DFT results

HfNbC2 (space group P4/mmm); DFT-r2SCAN; ρ(300 K) 23.4 μΩ-cm
Zr3Al (space group Pm-3m, cubic), at 6 GPa; DFT-PBEsol; ρ(300 K) 27.8 μΩ-cm; vs measured: Zr3Al (Pm-3m) at ambient pressure: resistivity = 93 μΩ cm (293 K)
epsilon-titanium(II) hydride (space group I4/mmm, tetragonal), at 7.5 GPa; DFT-PBEsol (remark: doubtful); ρ(300 K) 18.2 μΩ-cm; vs measured: TiH2 (Fm-3m) at ambient pressure: resistivity = 71 μΩ cm (polycrystal, 298 K, AC impedance at 10 Hz)
Li (space group Im-3m); DFT-PBEsol; ρ(300 K) 11.1 μΩ-cm; vs measured: resistivity = 9.28 μΩ cm (polycrystal, 293 K, handbook value)
hcp Hf (space group P63/mmc), +2.25% shear strain between [1-100] and [11-20]; DFT-PBEsol; ρ(300 K) 31.1 μΩ-cm; vs measured: unstrained Hf (hcp, P63/mmc): resistivity = 29.6 μΩ cm
copper (Cu) (space group Fm-3m, cubic), -2.25% biaxial strain in the (001) plane, other dimensions held; DFT-PBEsol; ρ(300 K) 1.5 μΩ-cm; vs measured: unstrained Cu (fcc, Fm-3m): resistivity = 1.68 μΩ cm (273 K)
NbMoN (space group P3m1, trigonal); DFT-r2SCAN; ρ(300 K) 39.3 μΩ-cm
WC-type niobium(III) nitride, -2% uniaxial strain along [11-20]; DFT-PBEsol (remark: doubtful); ρ(300 K) 27.2 μΩ-cm; vs measured: unstrained NbN (phase not stated): resistivity = 78 μΩ cm
TiB2 (space group P6/mmm), on the lattice of ZrB2; DFT-r2SCAN; ρ(300 K) 13.7 μΩ-cm; vs measured: unstrained TiB2 (P6/mmm): resistivity = 7 μΩ cm
β-brass (CuZn) (space group Pm-3m, cubic), at 4 GPa; DFT-r2SCAN; ρ(300 K) 3.6 μΩ-cm; vs measured: CuZn (Pm-3m) at ambient pressure: resistivity = 5 μΩ cm
Cu3Au-type Pt3In; DFT-PBEsol; ρ(300 K) 19.9 μΩ-cm
NiAs-type IrSn (space group P6_3/mmc, hexagonal); DFT-PBEsol (remark: doubtful); ρ(300 K) 9.7 μΩ-cm
WNbMo2 (space group P2/m, monoclinic), on the lattice of TaNbMo2; DFT-PBEsol; ρ(300 K) 4.7 μΩ-cm
Li3In2 (space group R-3m, rhombohedral), +4.5% shear strain between [1-100] and [0001]; DFT-r2SCAN; ρ(300 K) 12.2 μΩ-cm
rock-salt YAs (space group Fm-3m); DFT-r2SCAN (remark: doubtful); ρ(300 K) 34.7 μΩ-cm
NbMo (space group Cmme, orthorhombic); DFT-PBEsol; ρ(300 K) 6.2 μΩ-cm
TaRhCoAl (space group P4mm, tetragonal); DFT-r2SCAN; ρ(300 K) 17.7 μΩ-cm
hcp Zn (space group P63/mmc), +4.5% biaxial strain in the (11-20) plane, other dimensions held; DFT-PBEsol; ρ(300 K) 13.5 μΩ-cm; vs measured: unstrained Zn (P63/mmc): resistivity = 5.75 μΩ cm (273 K, trace Fe)
IrAgNiAl3 (space group P4mm, tetragonal); DFT-PBEsol; ρ(300 K) 10.1 μΩ-cm
TiRuNiAl (space group P4mm); DFT-PBEsol; ρ(300 K) 20.2 μΩ-cm
Os (space group P63/mmc); DFT-PBEsol; ρ(300 K) 6.9 μΩ-cm; vs measured: resistivity = 9.09 μΩ cm (hcp, 295 K)
TiNbC2 (space group P4/mmm), 1 + 1 superlattice; DFT-r2SCAN; ρ(300 K) 18.5 μΩ-cm
elemental sodium (Na) (space group Im-3m, cubic), at 4 GPa; DFT-PBEsol; ρ(300 K) 1.4 μΩ-cm; vs measured: Na (bcc, Im-3m) at ambient pressure: resistivity = 4.6 μΩ cm (293 K)
fluorite-type cobalt disilicide (space group Fm-3m, cubic), at 8 GPa; DFT-PBEsol; ρ(300 K) 8.0 μΩ-cm; vs measured: CoSi2 (fluorite, Fm-3m) at ambient pressure: resistivity = 15 μΩ cm (298 K, approximate)